Simulation summary

Within DFT (r2SCAN), LaSi2NbO8 (I-4m2) is found to have an average volume per atom of 11.9 Å3/atom.

As measured, SiS2 (I-42d) has a volume of 21.34 Å³/atom (diffraction). CdI2-type silicon disulfide was studied in vdW-DF-C09, where its average volume per atom equals 17.8 Å3/atom.

Y2Co4SiGeAs2 (Amm2) was studied in DFT (PBEsol), where its average volume per atom equals 15.0 Å3/atom.

KLi2Sb (R3m) was studied in PET-OMat-S+D3(BJ) (machine-learned potential), where its average volume per atom equals 28.7 Å3/atom.

Within DFT (LDA), chalcopyrite magnesium germanium phosphide (+2.4% uniaxial strain along [001]) is found to have an average volume per atom of 21.6 Å3/atom.

Within DFT (r2SCAN), CaNbNO2 (P4mm) is found to have an average volume per atom of 13.7 Å3/atom.

InBSb2 (P-4m2) was studied in TM, where its average volume per atom equals 25.1 Å3/atom.

Within SCAN, NbPd2 (Immm) is found to have an average volume per atom of 15.5 Å3/atom.

InGa2AlSb4 (P3m1) was studied in hybrid DFT (HSE06), where its average volume per atom equals 30.5 Å3/atom.

Cd4Zn4S5Se3 (R3m) was studied in PET-OMAD-S (machine-learned potential), where its average volume per atom equals 23.1 Å3/atom.

antimony sulfochloride (C2/m) was studied in HSE06+D3(BJ), where its average volume per atom equals 24.0 Å3/atom.

Within PET-OMat-S (machine-learned potential), ZrVAg (P4/nmm) is found to have an average volume per atom of 18.1 Å3/atom.

Sn2Cd2ZnTe5 (R3m) was studied in DFT (PBEsol), where its average volume per atom equals 36.4 Å3/atom.

Within r2SCAN+D3(BJ), Zn2Al2Se5 (P-3m1) is found to have an average volume per atom of 22.1 Å3/atom.

CsAgCdO2 (C2/m) was studied in DFT (PBEsol), where its average volume per atom equals 20.9 Å3/atom.

In3Al2P5 (I-4m2) was studied in r2SCAN+D4, where its average volume per atom equals 23.3 Å3/atom.